crystal	space group	system	lab value	functional	remark	result
monoclinic Pb₄SnSe₅	C2/m, No. 12	-	-	LDA	doubtful: it includes the strain energy of another functional's geometry	heat of formation -0.51 eV atom⁻¹
hexagonal TaSn₂	P6₄22, No. 181	-	TaSn2 (Fddd): volume = 22.04 Å³/atom (diffraction)	r2SCAN+SOC	-	V/N 20.6 Å3/atom
tetragonal YGe₂NbO₈	I-4m2, No. 119	Bi_Ge defect (site 1 of 2), substituted fraction x = 1/6	-	r2SCAN	doubtful	substitution energy 4.61 eV
trigonal MgCdZnSe₃(11-20)	P3m1, No. 156	t_film = 10.4 Å	-	r2SCAN	-	calculated energy band gap 2.27 eV
Ba4Sn2SiGe9	Cm	-	-	HSE12s	-	calculated energy band gap 0.00 eV
tetragonal Ir₂RhCo₄Ni	P4/mmm, No. 123	neutral Co_Ni defect, 32-atom host supercell	-	r2SCAN	-	average displacement of first-nearest-neighbor atoms away from the defect site -0.002 angstrom; maximum host-atom displacement 0.010 angstrom
cubic NbO	Pm-3m, No. 221	-	-	r2SCAN+SOC	-	electronic density of states near the Fermi level (within about 0.4 eV) 0.371 states/eV per atom
rhombohedral Fe₂Ni₅(11-20)	R-3m, No. 166	t_film = 3.7 Å	-	PBEsol	-	average distance from each atom to its closest neighbor 2.334 angstrom; height difference between the highest and lowest nuclei in the film 2.351 angstrom; smallest interatomic separation 2.268 angstrom
NiPd3Cu2Sn2	Pmmm	-	-	PBEsol	-	electronic density of states near the Fermi level (within about 0.4 eV) 0.488 states/eV per atom; G_VRH 48.21 GPa; modulus of elasticity (Hill average) 131.8 GPa; maximum phonon frequency at Γ (simulation cell) 220.9 cm⁻¹; alloy formation enthalpy from the Pmmm parent compounds Pd₂CuSn and Ni₂CuSn 9.233 meV per atom; ν_VRH 0.367
tetragonal CaMgLa₂	P4/mmm, No. 123	Sr_Ca defect, substituted fraction x = 1/8	-	LDA	-	electronic density of states near the Fermi level (within about 0.4 eV) 1.367 states/eV per atom
triclinic SnAu₂F₈	P-1, No. 2	two-dimensional (2D) nanosheet, 2-layer	-	r2SCAN+D3(BJ)	-	calculated smallest valence-to-conduction band gap at the same k-point 1.980 eV
orthorhombic CdHg₂Zn₂Se₅(010)	Imm2, No. 44	t_film = 8.3 Å	-	LDA	-	CBM depth below vacuum 4.63 eV
orthorhombic HfTi₂GeO₈	Cmmm, No. 65	-	-	LAK	-	calculated energy band gap 2.43 eV
orthorhombic SrNiIn₄(110)	Cmcm, No. 63	t_film = 12.9 Å	-	r2SCAN+rVV10	-	electronic density of states near the Fermi level (within about 0.2 eV) 0.420 states/eV per atom
orthorhombic Ti₇VSi₈	Pmmm, No. 47	-	-	optB86b-vdW	-	electronic density of states near the Fermi level (within about 0.4 eV) 0.635 states/eV per atom
Hf6Zr2CN7	Pmmm	P substituting for N (site 5 of 5), 1 in 14	-	r2SCAN	-	a-axis lattice constant 4.605 angstrom; length of lattice vector b 4.605 angstrom; c-axis lattice parameter 9.215 angstrom; mean dopant-site bond length (CN = 6) 2.419 angstrom; volume change per atom 3.281 %
hexagonal Zr₄GaC₃	P6₃/mmc, No. 194	neutral V_C defect (site 1 of 2), 48-site supercell, all Δμ = 0 relative to the elemental phases	-	r2SCAN	-	defect formation enthalpy ΔH_f 2.04 eV
HfMn4Al	F-43m	neutral Hf vacancy, 24-atom cell, from the pure elements	-	PBEsol	-	defect formation enthalpy ΔH_f 4.66 eV
tetragonal BaCdBiF(100)	P4/nmm, No. 129	t_film = 4.6 Å	-	HISS+SOC	-	CBM depth below vacuum 2.76 eV
Pt2AgTe3	P-3m1	neutral Te interstitial, 36-atom cell	-	r2SCAN	doubtful: a label or description may not fit the structure that was computed	maximum host-atom displacement 3.126 angstrom
orthorhombic Hf₂Ni₂AlSb	Fdd2, No. 43	Zr_Hf defect, substituted fraction x = 1/8	-	r2SCAN	-	calculated largest energy gap near the Fermi level 0.653 eV; calculated energy separation between the highest filled and lowest empty states 0.653 eV
Au6GeBi2	P-3m1	(0001) surface, 17.4 Å film	-	HSE06	doubtful: it includes the strain energy of another functional's geometry	surface formation energy 0.59 J/m²
orthorhombic Cu₂HgSiSe₄	Pmn2₁, No. 31	W_Hg defect, substituted fraction x = 1/4	-	LDA	-	total magnetization of the cell 1.904 Bohr magnetons; largest atomic spin magnetic moment 1.220 Bohr magnetons
monoclinic Pd₃PtNi₆	Pm, No. 6	-	-	MS1	-	net magnetic moment μ 0.69 Bohr magnetons per atom